Simulation summary

## Na₂MgSeS (I2₁2₁2₁, No. 24)
PBEsol+D3(BJ) results
formation energy: -1.2 eV/atom

## VReSeS₃, sheet
DFT-LDA results
mixing energy relative to isostructural VReS₄ and VReSe₄ sheets: 5.097 meV/atom

## CdZnO₂ (Cmmm, No. 65)
GGA-PBEsol results
bulk modulus: 113 GPa

## SC16 GaAs(1 1 0) (Pa3̄, No. 205), 9.7 Å slab
HSE results
calculated lowest direct band-gap energy E_dir: 0.934 eV
expt.: bulk GaAs (zincblende, F-43m): band gap 1.43 eV

## cubic Ag₂O(1 1 1) (Pn3̄m, No. 224), 10.9 Å slab
DFT-LDA results
calculated lowest direct band-gap energy E_dir: 0.341 eV
expt.: bulk Ag2O (Pn-3m): band gap 1.2 eV

## Na₂S, (111) film, ≈11 Å thick, Na → K substitution at the outermost Na sites
GGA-PBEsol results
ionization energy: 2.4 eV

## Sr3P4 (Fdd2), (010) surface, 4.3 Å film
GGA-PBEsol results
ionization energy: 3.3 eV

## PbCdTe₂ (R3m, No. 160), sheet, 2-layer-thick film
PBE0@PBE results
calculated Eg: 1.9 eV

## MoP₄(0 0 1) (C2/c, No. 15), 10.8 Å slab
GGA-PBE results
remark: doubtful: it includes the strain energy of another functional's geometry
specific surface energy: 0.9 J m⁻²

## CdZn₅S₆ (R3m, No. 160)
GGA-PBEsol results
a-axis lattice constant: 3.833 Å
c-axis lattice parameter: 56.84 Å

## Cd₂SSe(112̄0) (P3m1, No. 156), 6.3 Å slab
HSE results
calculated Eg: 2.9 eV

## In₅AsSb₄ (I4̄m2, No. 119), substitutional Ti on the In site (Ti_{In}) (site 3 of 3), doped with 20% titanium
GGA-PBEsol results
cell spin magnetic moment: 0.920 μ_B
largest atomic spin magnetic moment: 0.755 μ_B

## FePtPd (P1, No. 1)
GGA-PBE results
a-axis lattice constant: 2.782 Å
cell length b: 4.636 Å
c-axis lattice parameter: 7.102 Å
ρ_calc: 13.55 g/cm³
nearest-neighbor distance averaged over all atoms: 2.615 Å
mean bond length at the Pd site for 12-fold coordination: 2.768 Å

## Ba₂SrCdFe₂O₆ (C2/m, No. 12)
GGA-PBE results
net magnetization: 0.6 μB/atom

## C49 TiSi₂ (Cmcm, No. 63), substitutional Ta on the Ti site (Ta_{Ti}), 1 out of 10
DFT-LDA results
density of states N(E) averaged over approximately EF ± 0.4 eV: 0.294 states/eV per atom

## NiSi2 (Fm-3m)
r²SCAN results
mean atomic volume: 13 Å³ per atom
expt.: volume 13.17 Å³/atom (diffraction)

## Hf2Zr2Te3Se3S2, sheet
GGA-PBEsol results
ionization energy: 5.2 eV

## SnGeTe₂(0 1 0) (Cm, No. 8), 6.4 Å slab
DFT-LDA results
z_max − z_min of the slab's atomic positions: 4.252 Å
closest atom–atom distance: 2.558 Å

## NiAl₃(112̄0) (R3̄m, No. 166), 4.3 Å slab
GGA-PBE results
density of states N(E) averaged over approximately EF ± 0.2 eV: 0.636 states/eV per atom

## Pd2Si (Fm-3m), Ag substituting for Pd, 1 in 16
AM05 results
remark: doubtful: it includes the strain energy of another functional's geometry
substitution energy: 1.6 eV

## WMoS2Se2 (P3m1), neutral Se-on-W antisite, 24-atom cell
PBE+D3(BJ) results
calculated largest energy gap near the Fermi level: 0.357 eV
calculated ε(lowest unoccupied) − ε(highest occupied): 0.000 eV
expt.: WMoS2Se2 (alloy, P63/mmc): optical gap 1.74 eV (nanostructure, UV-Vis absorbance)

## SnGeSi₆O₁₆ (C2, No. 5)
GGA-PBEsol results
remark: doubtful
hole conductivity effective mass (directional harmonic mean): 3.284 mₑ

## NbPS (Immm, No. 71)
GGA-PBE results
mean atomic volume: 16 Å³ per atom
expt.: volume 16.08 Å³/atom (diffraction)

## AlN(101̄0), 8.1 Å slab
r²SCAN results
nearest-neighbor distance averaged over all atoms: 1.817 Å
z_max − z_min of the slab's atomic positions: 6.171 Å
closest atom–atom distance: 1.762 Å